[DFT-PBEsol] monoclinic Mg2CdHgTe4 [No. 6], neutral vacancy on the magnesium sublattice (V_Mg) (site 2 of 2), 32-atom supercell (remark: doubtful: the moment doesn't fit the electron count, so bands are partly filled on this k-mesh): M_tot per cell = 0.710 μ_B, highest spin magnetic moment among all atomic sites = 0.047 μ_B
[MACE-MPA-0 (machine-learned potential)] orthorhombic MgCd2Zn3O6 [No. 47]: heat of formation = -1.5 eV per atom
[DFT-r2SCAN] rhombohedral Si2CGe [No. 160]: electronic DOS in a window of about ±0.4 eV centered on the Fermi energy = 0.084 states/eV per atom
[DFT-PBE] RuNi2Si6 [Immm], (110) surface, 9.5 Å film: mean nearest-neighbour (NN) spacing = 2.349 Å, z_max − z_min of the slab's atomic positions = 7.679 Å, shortest interatomic distance d_min = 2.324 Å
[PET-OMAD-S (machine-learned potential)] MoNiP [P-62m], As substituting for P (3-fold site), 1 in 9: substitution energy = 1.3 eV
[DFT-PBEsol] orthorhombic TiTaGe2Si2 [No. 22]: θD from elastic constants = 505.4 K
[HSEsol] orthorhombic ordered Mo0.25W0.75S2 [No. 44] (remark: doubtful: the step to a band edge, which was taken from another method's bands, may not hold here): calculated maximum bandgap in the neighbourhood of the Fermi energy = 1.319 eV, calculated energy separation between the highest filled and lowest empty states = 1.319 eV; vs experimental value: Mo0.25W0.75S2 (alloy, P63/mmc): band gap 2.27 eV (1 layer, 300 K, scanning tunnelling spectroscopy)
[DFT-r2SCAN] orthorhombic BaCl2 [No. 62], (001) slab, slab thickness = 14.0 Å: electron affinity χ = 1.2 eV
[rev-vdW-DF2] trigonal PtSeTe [No. 156]: electronic DOS in a window of about ±0.4 eV centered on the Fermi energy = 0.326 states/eV per atom
[DFT-r2SCAN] δ-WN: electronic DOS in a window of about ±0.2 eV centered on the Fermi energy = 0.494 states/eV per atom, mean Fermi velocity ⟨vF⟩ = 7.362 10⁵ m/s
[DFT (LDA)] cubic MnNiAs [No. 216], (110) slab, slab thickness = 4.0 Å: electronic DOS in a window of about ±0.2 eV centered on the Fermi energy = 0.650 states/eV per atom, DOS spin polarization near EF = 39.74 %, highest spin magnetic moment among all atomic sites = 4.010 μ_B
[DFT-PBEsol] trigonal Mg3ZnCd2S3Se3 [No. 157]: heat of formation = -1.0 eV per atom
[DFT (LDA)] wurtzite GaN [P63mc], (10-10) surface, 11.2 Å film: calculated band gap Eg = 1.5 eV; vs experimental value: bulk GaN (2H, P63mc): band gap 3.39 eV (direct)
[r2SCAN+rVV10] CuPt-ordered Ga0.5Al0.5As, (11-20) slab, slab thickness = 6.0 Å: electron affinity χ = 4.9 eV
[DFT-PBEsol] orthorhombic Ag5CdSn2 [No. 25], zinc-on-cadmium substitution (Zn_Cd), sublattice concentration 1/4: unit-cell edge length a = 4.737 Å, lattice constant b = 6.004 Å, unit cell dimension c = 5.229 Å, average nearest-neighbor distance at the 12-coordinate dopant site = 2.956 Å, relative change in volume per atom = -0.985 %
[DFT-PBE] ε-FeSi-type NiSi, (001) slab, slab thickness = 4.5 Å: vacuum work function = 4.7 eV; vs experimental value: NiSi (Pnma): work function 4.7 eV